HSE06 hybrid DFT predicts that Ti₂NbWN₂ (P4mm, tetragonal) has a N(E) within ~0.2 eV of EF of 0.486 states/eV per atom.
DFT (PBEsol) gives fluorite-type PtSn₂ (Fm-3m, cubic) a V/N of 22.5 Å³ per atom. In experiments on it, the volume is 22.19 Å³/atom (diffraction).
r2SCAN meta-GGA predicts that Sc₂AlN₃ (Immm, orthorhombic) ([010] axis strained uniaxially by +3.6%) has a V/N of 10.7 Å³ per atom.
r²SCAN+rVV10 gives Pt₄Pd₆LiZn (I4/mmm, tetragonal) a N(E) within ~0.4 eV of EF of 1.059 states/eV per atom.
HSE06 hybrid DFT gives KVBrCl₅ (Imm2, orthorhombic) an enthalpy of formation of -1.27 eV per atom.
TPSS predicts that Zn₂SeTe (Pmn2₁, orthorhombic) has a hole effective mass mh* harmonically averaged over directions of 0.428 m0.
HSE06 hybrid DFT gives MnP-type WP (under biaxial strain of -2% in the (010) plane) (remark: without LO-TO splitting) a top zone-centre optical mode of 461 cm-1.
PET-OMAD-S (machine-learned potential) gives Cd₃STe₂ (P6₃mc, hexagonal) a V/N of 30.9 Å³ per atom.
B3PW91 predicts that B₂PN (P-4m2, tetragonal) has a theoretical bandgap energy of 1.94 eV.
HSE06 hybrid DFT gives Zr2Si2TeSe (P4mm) (+2% biaxial strain in the (110) plane) a lowest optical-branch frequency at the BZ center (negative for an imaginary mode) of 81.54 cm-1.
HSE06 hybrid DFT gives ZnPd₃Cu₄ (Im-3m, cubic) a theoretical bandgap energy of 0.00 eV.
DFT (PBEsol) predicts that RuIn₃ (P4₂/mnm, tetragonal) (under biaxial strain of -2.4% in the (110) plane) (remark: without LO-TO splitting) has a top zone-centre optical mode of 274 cm-1.